Compound; Space group; System; Functional; Remark; Result; lab value
hexagonal Nb1 S4 Se4 Ta1 W2; P-6m2, No. 187; -; GFN1-xTB (tight binding); -; "density of states within about 0.4 eV of the Fermi level 0.540 states/eV per atom; highest zone-centre vibration of the computed cell 356.8 cm⁻¹"; -
zinc-blende GaSb; F-43m, No. 216; -; PET-OMat-S (machine-learned potential); -; "shear modulus (Hill average) 30.34 GPa; Young's modulus (Hill average) 74.53 GPa; elastic constant C11 74.56 GPa; elastic constant C12 31.29 GPa; elastic constant C44 38.06 GPa; Poisson's ratio (Hill average) 0.228"; shear modulus 34.2 GPa (isotropic average of measured elastic constants), Young's modulus 76 GPa (sphalerite), C11 89.7 GPa (302 K, ultrasonic pulse-echo), C12 40.3 GPa (cubic), C44 43.22 GPa (single crystal, 300 K), Poisson's ratio 0.248 (isotropic average of measured elastic constants)
orthorhombic Al3 Co6 Ta1 Ti2; Pmm2, No. 25; -; DFT (LDA); -; net magnetic moment 0.00 μB per atom; -
tetragonal Ba3 O5 Si1; I4/mcm, No. 140; Sb substituting for Si, 1/4 substitution; DFT-PBEsol; -; "lattice constant a 7.261 Å; lattice constant c 11.54 Å; mean distance from the doped site to its 4 nearest neighbours 1.961 Å; change in volume per atom 4.018 %"; -
Ge2 Ru1; -; slab model of the (111) surface, approximately 14 Å thick, with Ag on the outermost Ge sites; DFT-PBE; -; calculated band gap 0.00 eV; -
anatase-type ZrO2; I41/amd, No. 141; -; vdW-DF; -; "calculated widest gap near the Fermi level 3.950 eV; calculated gap between filled and empty levels 3.950 eV"; ZrO2 (P21/c): band gap 5.5 eV
hexagonal S4 V1 W1; P-6m2, No. 187; neutral interstitial Li atom, supercell size: 24 atoms; r2SCAN+D3(BJ); -; "spin polarisation near the Fermi level -71.23 %; net spin moment of the cell 2.959 μB; largest spin moment on one atom 0.757 μB"; -
trigonal As1 Ga1 In2 N2; P3m1, No. 156; (11-20) surface, 7.2 Å thin film; PBE+D3(BJ); -; ionization potential 4.64 eV; -
rhombohedral C1 N1 Nb2; R-3m, No. 166; -; SevenNet-0 (machine-learned potential); -; volume 11.3 Å³ per atom; -
tetragonal Ca2 N2 Zn1; I4/mmm, No. 139; (110) surface, 10.0 Å thin film; DFT-r2SCAN; -; ionization potential 3.66 eV; -
RhO2; P42/mnm; (100) surface, 11.2 Å film; DFT-PBEsol; -; surface energy 1.80 J/m²; -
orthorhombic Mo3 Nb1 W2; Cmm2, No. 35; (010) surface, 6.8 Å thin film; DFT-PBE; -; work function 4.70 eV; -
orthorhombic K1 Li1 O6 Ta2; Pmm2, No. 25; -; SevenNet-l3i5 (machine-learned potential); -; volume 13.0 Å³ per atom; -
monoclinic Hf2 S3 Se3; Pm, No. 6; 2D form, 1-layer; r2SCAN+D3(BJ); doubtful; electron affinity 5.49 eV; -
monoclinic La1 O9 Ta3; C2/m, No. 12; Cl substituting for O (site 2 of 7), 1/18 substitution; vdW-DF2; doubtful: it includes the strain energy of another functional's geometry; substitution energy 3.35 eV; -
L11 NiCu; R-3m, No. 166; (11-20) surface, 8.6 Å thin film; RPBE; doubtful: it includes the strain energy of another functional's geometry; surface energy 2.16 J/m²; -